First-principles data

DFT-PBE gives Pt7Au (#225) (remark: doubtful: it includes the strain energy of another functional's geometry) a formation energy from the elements of 0.05 eV atom⁻¹.
DFT-PBEsol gives Al3As2Sb (I-4m2) a formation energy from the elements of -0.30 eV atom⁻¹.
PET-OMat-S (machine-learned potential) predicts that ordered Ta0.5Nb0.5C (#25) has a formation energy from the elements of -0.19 eV atom⁻¹.
PBE+D3(BJ) predicts that ordered W0.5Mo0.5Se2 (#164) has a formation energy from the elements of -0.62 eV atom⁻¹.
DFT (LDA) predicts that Hf2Zr2C3N (#160) has a formation energy from the elements of -1.32 eV atom⁻¹.
DFT-PBEsol predicts that CaMnSbBr (#25) (remark: not the ground state) has a formation energy from the elements of -0.56 eV atom⁻¹.
DFT (r2SCAN) gives TiWGe (#189) (remark: doubtful: it includes the strain energy of another functional's geometry) a formation energy from the elements of -0.27 eV atom⁻¹.
PW91 gives Ca2TiCrO6 (P4/mmm) (remark: doubtful: it includes the strain energy of another functional's geometry) a formation energy from the elements of -2.82 eV atom⁻¹.
WC predicts that HfZr2GeO8 (#82) (remark: doubtful: it includes the strain energy of another functional's geometry) has a formation energy from the elements of -3.14 eV atom⁻¹.
DFT (r2SCAN) predicts that Sr2HfPbO6 (#225) (remark: doubtful: it includes the strain energy of another functional's geometry) has a formation energy from the elements of -2.79 eV atom⁻¹.
DFT-PBEsol gives Sr2HfTiO6 (P4/mmm) (remark: doubtful) a formation energy from the elements of -3.36 eV atom⁻¹.
DFT-PBEsol gives In2Al2PAs3 (#25) a formation energy from the elements of -0.32 eV atom⁻¹.
PBE+U predicts that Rb4Cd3MnF12 (#166) has a formation energy from the elements of -2.76 eV atom⁻¹.
DFT-PBE predicts that Pt3NiAl4 (R3) (remark: doubtful: it includes the strain energy of another functional's geometry) has a formation energy from the elements of -0.93 eV atom⁻¹.
MS2 gives Nb2AlCN2 (#107) (remark: doubtful: it includes the strain energy of another functional's geometry) a formation energy from the elements of -0.89 eV atom⁻¹.
PBE+D3(BJ) gives CdSnO2 (#11) a formation energy from the elements of -1.14 eV atom⁻¹.
PBE+U gives LiScNiF6 (#150) a formation energy from the elements of -3.38 eV atom⁻¹.
DFT-PBE predicts that Sr2HfZrO6 (#123) has a formation energy from the elements of -3.42 eV atom⁻¹.
DFT (r2SCAN) gives OsFe5Pt2 (#65) (remark: doubtful: it includes the strain energy of another functional's geometry) a formation energy from the elements of -0.02 eV atom⁻¹.
DFT-PBE predicts that Suzuki phase Li6MgBr8 has a formation energy from the elements of -1.68 eV atom⁻¹.
DFT-PBE gives InScSi2O7 (#5) a formation energy from the elements of -2.68 eV atom⁻¹.
DFT-PBEsol predicts that gamma-TiCu (remark: doubtful: it includes the strain energy of another functional's geometry) has a formation energy from the elements of -0.14 eV atom⁻¹. Experiment gives it a formation enthalpy of -22.2 kJ/mol, or -0.115 eV/atom (powder, calorimetry).
DFT-PBEsol gives a sheet of WReS4 a formation energy from the elements of -0.63 eV atom⁻¹.
DFT-PBE predicts that La2PbZrO6 (#155) (remark: doubtful: it includes the strain energy of another functional's geometry) has a formation energy from the elements of -2.64 eV atom⁻¹.